SnAu (space group P6/mmm), SL with (m, n) = (3, 3) by r²SCAN → volume per atom 23.1 A^3/atom; vs measured: SnAu (P63/mmc): volume 22.35 Å³/atom (diffraction)
ordered Cr<sub>4</sub>In<sub>0.5</sub>Ga<sub>0.5</sub> (space group P4/n), SL with (m, n) = (2, 2) by r²SCAN → volume per atom 12.3 A^3/atom
SrNiCuSi (space group P6<sub>3</sub>mc) by GGA-PBEsol → volume per atom 18.6 A^3/atom
InAsSSe2 (space group P3m1, #156) by r2SCAN+rVV10 → volume per atom 23.4 A^3/atom
NiSiGe (space group P4/mmm), SL with (m, n) = (2, 2) by r²SCAN → volume per atom 14.2 A^3/atom
BaGaBi (space group P3m1) by HSE → volume per atom 34.0 A^3/atom
MgAsP (space group I2<sub>1</sub>2<sub>1</sub>2<sub>1</sub>), SL with (m, n) = (1, 1) by MACE-MPA-0 (machine-learned potential) → volume per atom 22.7 A^3/atom
ordered TlAlPSb<sub>0.5</sub>As<sub>0.5</sub> (space group Pmm2), SL with (m, n) = (1, 1) by r²SCAN → volume per atom 26.7 A^3/atom
W2RhAg (space group P4/mmm) by GGA-PBEsol → volume per atom 15.1 A^3/atom
SiSn (space group F-43m) by r²SCAN → volume per atom 27.2 A^3/atom
ordered LiLuPdSi<sub>0.5</sub>Ge<sub>0.5</sub> (space group R3m), SL with (m, n) = (1, 1) by HSE → volume per atom 16.2 A^3/atom
CrCoSi (space group P63/mmc) by PET-OMat-S (machine-learned potential) → volume per atom 11.4 A^3/atom
HfTiIr (space group Imma) by GGA-PBEsol → volume per atom 16.8 A^3/atom
ordered Mo<sub>0.5</sub>W<sub>0.5</sub>N (space group P-6m2), SL with (m, n) = (4, 4) by GGA-PBEsol → volume per atom 10.0 A^3/atom
A15 Nb<sub>3</sub>Ge by PET-OMat-S (machine-learned potential) → volume per atom 17.3 A^3/atom; vs measured: volume 17.25 Å³/atom (diffraction)
rhombohedral Bi by PET-OMat-S (machine-learned potential) → volume per atom 36.7 A^3/atom; vs measured: volume 35.39 Å³/atom (diffraction)
Ba3SrCa4Sn4 (space group Pm) by PET-OMat-S (machine-learned potential) → volume per atom 37.7 A^3/atom
C15 NbCo2 (space group Fd-3m) by SevenNet-0 (machine-learned potential) → volume per atom 12.8 A^3/atom; vs measured: volume 12.95 Å³/atom (diffraction)
ordered Mg<sub>0.25</sub>Cd<sub>0.25</sub>Zn<sub>0.25</sub>Hg<sub>0.25</sub>Se (space group Pmm2), SL with (m, n) = (1, 1) by GGA-PBEsol → volume per atom 26.4 A^3/atom
hcp Au (space group P63/mmc) by r²SCAN → volume per atom 17.6 A^3/atom; vs measured: volume 17.77 Å³/atom (diffraction)
Hf2CSe (space group R3m) by r²SCAN → volume per atom 15.8 A^3/atom
Ta<sub>2</sub>S (space group P4/nmm) by rVV10 → volume per atom 17.8 A^3/atom; vs measured: Ta2S (Pbcm): volume 17.35 Å³/atom (diffraction)
Y<sub>10</sub>CP (space group R-3m), SL with (m, n) = (2, 2) by GGA-PBEsol → volume per atom 28.0 A^3/atom
wurtzite AlN (space group P63mc) by GGA-PBEsol → volume per atom 10.5 A^3/atom; vs measured: volume 10.43 Å³/atom (diffraction)
ordered Mg<sub>0.5</sub>Zn<sub>0.5</sub>SnSb<sub>2</sub> (space group I-4), SL with (m, n) = (1, 1) by SevenNet-0 (machine-learned potential) → volume per atom 34.3 A^3/atom
LuHfMnNi<sub>2</sub> (space group Pmmn), SL with (m, n) = (2, 2) by PET-OMat-S (machine-learned potential) → volume per atom 16.3 A^3/atom
YSiGe (space group I-4m2), 1 + 1 superlattice by GGA-PBEsol → volume per atom 19.9 A^3/atom
rock-salt PbSe by WC → volume per atom 28.9 A^3/atom; vs measured: volume 28.71 Å³/atom (diffraction)
Co2CuPtNi2Si6 (space group Pc), 2 + 2 superlattice by GGA-PBEsol → volume per atom 13.1 A^3/atom
ordered Sr<sub>0.5</sub>Ca<sub>0.5</sub>Mg<sub>2</sub>InO (space group P4/mmm), SL with (m, n) = (1, 1) by MACE-MPA-0 (machine-learned potential) → volume per atom 20.1 A^3/atom
ordered Mo<sub>0.25</sub>W<sub>0.75</sub> (space group Immm) by HSE → volume per atom 15.7 A^3/atom
Ba<sub>3</sub>Ca<sub>3</sub>S<sub>5</sub> (space group Cm), SL with (m, n) = (1, 1) by r²SCAN → volume per atom 30.4 A^3/atom